First-principles data

The (100) face of Zr₂Te [C2/m, no. 12] (thickness t = 22.8 Å) was studied in r2SCAN meta-GGA, where its surface energy σ equals 0.86 J m⁻².
A neutral Sn antisite on the As site (SnAs) in AuSnAs [P1, no. 1] (supercell size: 36 atoms, reference: pure elements) was studied in PET-MAD-S 1.6 (machine-learned potential), where its E_f equals 0.30 eV.
Within r2SCAN meta-GGA, a neutral vacant As site (VAs) (site 3 of 5) in In₂Ga₄PAs₅ [Cm, no. 8] (36-atom supercell) is found to have an avg. 1NN radial relaxation around the defect (+ outward, − inward) of -0.128 angstrom and a maximum atomic displacement in the host lattice of 0.508 angstrom.
Within HSE06 hybrid DFT, Bi₂Se₂Te [Immm, no. 71] is found to have a calculated E_g (direct) of 0.863 eV. Measurements on Bi2Se2Te (alloy, R-3m) find a band gap of 0.25 eV (ARPES at 10-80 K).
Within DFT (PBEsol), the (101̄0) face of SrPtIn [P6̄2m, no. 189] (thickness t = 19.7 Å) is found to have a DOS near E_F (about ±0.2 eV) of 0.547 states/eV per atom.
A neutral vacant Co site (VCo) in CoAsO₄ [Pnc2, no. 30] (48-atom supercell) was studied in DD-PBE0, where its calculated E_LUMO − E_HOMO equals 1.113 eV, its net spin magnetization integrated over the cell equals 3 Bohr magnetons and its maximum site-projected spin moment equals 0.704 Bohr magnetons.
A 2D slab of ordered GaSe₀.₅S₀.₅ [Pmn2₁, no. 31] (layer number N = 1) was studied in HSE06+D3, where its calculated band gap equals 3.05 eV.
Within DFT-LDA, Br replacing O (BrO) in AgNCO [P2₁/m, no. 11] (on 1 of 8 sublattice sites) (remark: doubtful: the moment doesn't fit the electron count, so bands are partly filled on this k-mesh) is found to have a net spin magnetization integrated over the cell of 0.807 Bohr magnetons and a maximum site-projected spin moment of 0.191 Bohr magnetons.
Within r²SCAN+rVV10, HfPtNiZn [F-43m] is found to have a DOS near E_F (about ±0.4 eV) of 0.550 states/eV per atom.
Mn replacing Cu (MnCu) in Cu₂HgSnTe₄ [I4̄2m, no. 121] (on 1 of 8 sublattice sites) was studied in DFT (PBEsol), where its substitutional energy equals 0.56 eV.
Within HISS, NaCuBrI [P3m1, no. 156] is found to have a calculated E_g (direct) of 3.418 eV.
Ti₂TaZn₆ [P6/mmm, no. 191] was studied in PET-MAD-S 1.6 (machine-learned potential) (remark: without LO-TO splitting), where its highest phonon wavenumber at q = 0 (without LO–TO splitting) equals 257 1/cm.